First-principles data

Q: What does PET-OMAD-S (machine-learned potential) give for orthorhombic NbO$_6$Pb$_2$Sc [Amm2] ((100) in-plane biaxial strain of -2%)?
A: The mean atomic volume is 13.4 Å^3/atom.

Task: estimate the PBEsol result for tetragonal ordered Ga$_{0.5}$Al$_{0.5}$P [P$\bar{4}$m2].
Answer: mean atomic volume 20.3 Å^3/atom

Task: estimate the PET-OMat-S (machine-learned potential) result for monoclinic ZrSe$_2$ (zirconium diselenide) [P2$_1$/c].
Answer: mean atomic volume 24.2 Å^3/atom

Task: estimate the r2SCAN+rVV10 result for Ba5Cl2Br8 [P4/n].
Answer: mean atomic volume 34.3 Å^3/atom

Q: What does r2SCAN give for Ru2PtNi [P3m1] (-1% biaxial strain in the (0001) plane)?
A: The mean atomic volume is 13.2 Å^3/atom.

Q: What does MACE-MPA-0 (machine-learned potential) give for tetragonal Al$_2$GaIn$_3$Sb$_6$ [P$\bar{4}$m2] ((001) in-plane biaxial strain of -1%)?
A: The mean atomic volume is 32.6 Å^3/atom.

Q: What does PBE give for orthorhombic TiSi (titanium monosilicide) [Cmmm]?
A: The mean atomic volume is 14.6 Å^3/atom.

Q: What does AM05 give for cubic barium chloride?
A: The mean atomic volume is 32.6 Å^3/atom.
Measurements on it find a volume of 32.95 Å³/atom (diffraction).

Q: What does PBE+U give for trigonal GdIr$_2$P$_2$ [P3$_2$21]?
A: The mean atomic volume is 18.3 Å^3/atom.

Q: What does PBEsol give for tetragonal AgAs$_2$BaRh [I$\bar{4}$m2] ((001) in-plane biaxial strain of +1.5%)?
A: The mean atomic volume is 21.6 Å^3/atom.

Task: estimate the PBE result for monoclinic EuGa$_2$S$_2$Se$_2$ [Pm] ((001) in-plane biaxial strain of +3%).
Answer: mean atomic volume 26.5 Å^3/atom

Q: What does SevenNet-l3i5 (machine-learned potential) give for rhombohedral AuPd$_4$Zn$_2$Zr [R$\bar{3}$m]?
A: The mean atomic volume is 16.3 Å^3/atom.

Task: estimate the Stillinger-Weber (force field) result for monoclinic ordered Cd$_{0.5}$Zn$_{0.5}$S [Cm] (under uniaxial strain of -0.5% in the [001] direction).
Answer: mean atomic volume 22.1 Å^3/atom

Task: estimate the PET-OMat-S+D3(BJ) (machine-learned potential) result for Bi4AsTe4I [C2/m] (+2% biaxial strain in the (100) plane).
Answer: mean atomic volume 33.4 Å^3/atom

Task: estimate the PBEsol result for NaCl-type sodium bromide ((001) in-plane biaxial strain of -1.2%).
Answer: mean atomic volume 25.6 Å^3/atom
In experiments on unstrained NaBr (Fm-3m), the volume is 26.65 Å³/atom (305 K, diffraction).

Task: estimate the PBEsol result for monoclinic ordered CdSe$_{0.4}$Te$_{0.6}$ [Cm].
Answer: mean atomic volume 31.7 Å^3/atom